DFT results

Crystal & Symmetry & Case & experiment & Method & Remark & Result \\
\hline
trirutile CoTa$_{2}$O$_{6}$ & - & - & a = 4.74, c = 9.18 Å (tetragonal, FeTa2O6 type) & r²SCAN+D4 & - & unit-cell parameter a 4.738 Å; c lattice constant 9.110 Å \\
LuNiC$_{2}$ & No. 38 & - & a = 3.447, b = 4.473, c = 5.979 Å (orthorhombic CeNiC2-type, Amm2 setting, powder XRD, on the paper's own axes) & RPBE & - & unit-cell parameter a 3.519 Å; b lattice parameter 4.520 Å; c lattice constant 6.002 Å \\
C15 NbCo$_{2}$ & - & - & volume 12.95 Å³/atom (diffraction) & vdW-DF-cx & - & atomic volume 12.3 A^3/atom \\
hexagonal Pd$_{2}$Ge & No. 189 & - & - & PET-OMATPES (a learned potential that was trained on r²SCAN), at its own relaxed structure and not DFT's & - & heat of formation -0.52 eV atom⁻¹ \\
hauerite (MnS2) & Pa-3 & - & formation enthalpy -53.5 kcal/mol (298 K) & DFT-r2SCAN & - & heat of formation -0.72 eV atom⁻¹ \\
rhombohedral BiFeO$_{3}$ & No. 161 & - & ordered moment 3.75 μB (R3c, for Fe) & DFT-PBE & - & spin moment per Fe atom 3.48 μ_B \\
ReCl$_{3}$ & No. 166 & - & volume 26.13 Å³/atom (diffraction) & r²SCANh & - & atomic volume 27.6 A^3/atom \\
GdIn$_{3}$ & No. 221 & - & - & BLYP & - & spin moment per Gd atom 6.98 μ_B \\
Bi$_{2}$MnTe$_{4}$ & No. 166 & - & - & MS2, Reuss's bound, as under hydrostatic pressure & - & B$_{0}$ 18 GPa \\
chalcopyrite AgFeSe$_{2}$ & - & - & - & r²SCAN+rVV10 & - & unit-cell parameter a 5.900 Å; c lattice constant 10.847 Å \\
cubic GaSb & - & geometry optimized at the r²SCAN+rVV10 level & refractive index 3.82 (zincblende, at 1708 nm) & r²SCAN+rVV10 with independent particles and HSE06's gap & at long wavelengths & real part of the refractive index 3.70; double refraction 0.000 \\
rutile MgF2 & P42/mnm & - & - & HSE06+D3 & the highest of several in any direction & zone-centre longitudinal optic mode frequency 631 cm^-1 \\
zincblende CdTe & - & geometry optimized at the r²SCAN+rVV10 level & band gap 1.45 eV (cubic) & DD-r²SCANH with spin-orbit coupling & - & calculated electronic band gap 1.59 eV \\
CsCuS$_{6}$ & No. 2 & - & - & SCAN & - & unit-cell parameter a 7.235 Å; b lattice parameter 10.783 Å; c lattice constant 11.203 Å; angle between the b and c axes 74.39 degrees; beta 85.07 degrees; γ 78.04 degrees \\
BaCu$_{2}$GeS$_{4}$ & No. 152 & structure from r2SCAN relaxation & band gap 2.49 eV (UV-vis diffuse reflectance) & r²SCAN with independent particles and HSE06's gap, where absorption reaches 1 per μm & - & calculated opt. band gap 2.43 eV \\
skutterudite CoAs$_{3}$ & No. 204 & - & volume 17.20 Å³/atom (diffraction) & HSEsol & - & atomic volume 16.6 A^3/atom \\
rocksalt CrN & No. 225 & - & - & SCAN & - & TO(Γ) frequency 418 cm^-1 \\
spinel MnV$_{2}$O$_{4}$ & - & - & a = 8.522 Å (cubic spinel, 298 K) & HSEsol & - & unit-cell parameter a 8.430 Å \\
CeIn$_{3}$ & No. 221 & - & formation enthalpy -47.88 kcal/mol (AuCu3 type, 298 K, DTA) & revTPSS & - & heat of formation -0.47 eV atom⁻¹ \\
La$_{4}$Cu$_{6}$MnS$_{10}$ & No. 2 & - & - & r²SCAN0 & - & calculated E$_{g}$^dir 3.44 eV \\
KCu$_{3}$S$_{2}$ & No. 12 & structure from r2SCAN relaxation & band gap 1.46 eV (powder, UV-vis absorption) & LC-ωPBE & - & calculated E$_{g}$^dir 6.41 eV \\
sphalerite ZnSe & - & - & zone-centre TO phonon 210 cm⁻¹ (zincblende, 300 K) & PET-OMAD, harmonic, on a structure that the potential relaxed and DFT didn't & - & TO(Γ) frequency 208 cm^-1 \\
delafossite CuFeO2 & R-3m & - & volume 11.41 Å³/atom (diffraction) & r²SCAN+U & - & atomic volume 11.4 A^3/atom \\
wurtzite ZnO & P63mc & - & static permittivity 9 (300 K, bulk material) & DFT (LDA) & - & static dielectric constant ε$_{0}$ 9.7 \\